Calculated properties

Calculations on orthorhombic CuRuLaCa (No. 38) with vdW-DF-C09 yield an average volume per atom of 22.1 A^3/atom.
Calculations on WS2 (R-3m) with r2SCAN yield a DOS within ~0.2 eV of EF of 0.361 states/eV per atom and an average vF of 4.736 10⁵ m/s.
With r2SCAN, we obtain for orthorhombic PtRh2Mo (No. 65) a ρ_calc of 14.29 g/cm3, an avg. NN distance rNN of 2.722 angstrom and a mean bond length at the Mo site for 12-fold coordination of 2.733 angstrom.
Calculations on Cu2InGaS4 (I-4) with r2SCAN yield a B0 of 79 GPa.
Calculations on tetragonal NaCs2AsBr2Cl4 (No. 139) with r²SCAN-L yield an average volume per atom of 30.4 A^3/atom.
Calculations on monoclinic ordered CuBr1.5Cl0.5 (No. 6) with HSE06+D3(BJ) (remark: doubtful) yield an average volume per atom of 23.7 A^3/atom.
Calculations on hexagonal Zn6HfSc2 (No. 191) with r2SCAN yield an E_f of -0.36 eV atom⁻¹.
With r²SCAN+SOC, we obtain for hexagonal Ge5C (No. 187) a DOS within ~0.4 eV of EF of 0.116 states/eV per atom.
With r²SCAN+D3(BJ), we obtain for 1T-SnSe2 (under 4 GPa pressure) an average volume per atom of 23.8 A^3/atom. In experiments on SnSe2 (P-3m1) at ambient pressure, the volume is 25.64 Å³/atom (diffraction).
Calculations on BaB2TiO6 (R-3) (on the lattice of BaB2HfO6) with r2SCAN yield a calculated lowest direct band-gap energy E_dir of 2.533 eV.
With N12, we obtain for orthorhombic Al3As2P (No. 44) a B0 of 81 GPa.
With SevenNet-0 (machine-learned potential), we obtain for fluorite-type Ga2Pt (No. 225) (uniaxially strained by +2% along [001], zero transverse strain) a softest optical mode frequency at q = 0 (negative if unstable) of 122.6 1/cm.
With PBEsol, we obtain for tetragonal Au4VNb3 (No. 139) a DOS within ~0.4 eV of EF of 0.927 states/eV per atom, a spin polarization near the Fermi level of 3.78 %, a G_VRH of 66.31 GPa, a Young's modulus (Voigt–Reuss–Hill average) of 178.4 GPa, a frequency of the highest optical mode at Γ in the computed cell of 219.0 1/cm and a maximum site-projected spin moment of 0.912 μ_B.
With r²SCAN+D3(BJ), we obtain for rhombohedral Ra2AsI (No. 166) a static relative permittivity of 11.5.
With PET-OMAD-S (machine-learned potential), we obtain for tetragonal ordered Sn0.75Si0.25S2 (No. 81) a directionally averaged lattice thermal conductivity κL at 300 K of 1.532 W m-1 K-1, a 300 K lattice thermal conductivity (LTC) transverse to the c axis of 1.442 W m-1 K-1, a κph ∥ c at 300 K of 1.710 W m-1 K-1 and an average κL at 300 K (isotopically pure) of 1.543 W m-1 K-1.
With LAK, we obtain for hexagonal ZnCsP (No. 187) an electron effective mass of 0.24 m₀.
Calculations on B2 CoGa (Pm-3m) (+2.25% shear strain between [001] and [110]) with r2SCAN (remark: without LO-TO splitting) yield a highest Γ-point phonon frequency of 260 1/cm.
With PBEsol, we obtain for tetragonal Al2SSe2 (No. 109) (remark: doubtful) a κph ∥ c at 300 K of 2.660 W m-1 K-1.
With PET-OMAD-S+D3(BJ) (machine-learned potential), we obtain for orthorhombic AlPS4 (No. 23) (remark: doubtful: it relaxed to a cell whose proportions differ from the given one's by over 8%) a total energy with respect to the I-4 structure of 23.58 meV atom⁻¹.
Calculations on tetragonal V3Hf3C5N (No. 123) with mTASK yield a DOS within ~0.4 eV of EF of 0.378 states/eV per atom and a maximum site-projected spin moment of 1.789 μ_B.
Calculations on cubic Zn2AlBa (No. 225) with optB88-vdW yield an average vF of 9.089 10⁵ m/s.
Calculations on triclinic SrAs2Se3S (No. 1) with PBEsol yield a calculated Eg of 0.85 eV.
Calculations on monoclinic RuCaO4F (No. 12) with PBEsol+DMFT yield a calculated Eg of 0.00 eV.
Calculations on monoclinic InMgAgSe3 (No. 8) with r2SCAN yield an E_f of -0.83 eV atom⁻¹.
With r2SCAN, we obtain for rhombohedral ZnAgSrBa (No. 160) an intrinsic resistivity at 300 K of 37.8 micro-ohm cm.
With SevenNet-0 (machine-learned potential), we obtain for CuTiF6 (Fm-3m) an average volume per atom of 14.8 A^3/atom.
Calculations on Ca2Pd3In (R-3m) with r2SCAN yield a DOS within ~0.2 eV of EF of 0.431 states/eV per atom.
Calculations on Ti3O4 (I4/mmm) with HISS yield a calculated Eg of 0.00 eV.
Calculations on rhombohedral GaTa2C (No. 160) with HSE06 yield an E_f of -0.65 eV atom⁻¹.
With r²SCAN+D4, we obtain for rhombohedral InZnAsSe (No. 160) (remark: doubtful: it includes the strain energy of another functional's geometry) an E_f of -0.56 eV atom⁻¹.
Calculations on cubic SbRh3 (No. 221) ((001) biaxial strain, ε∥ = +2.4%, ε⊥ = 0) with WC+SOC yield a DOS within ~0.2 eV of EF of 0.649 states/eV per atom and an average vF of 2.984 10⁵ m/s.
Calculations on hexagonal Mn3Ge (P63/mmc) (+1.2% biaxial strain in the (11-20) plane) with PBEsol yield an average volume per atom of 11.6 A^3/atom.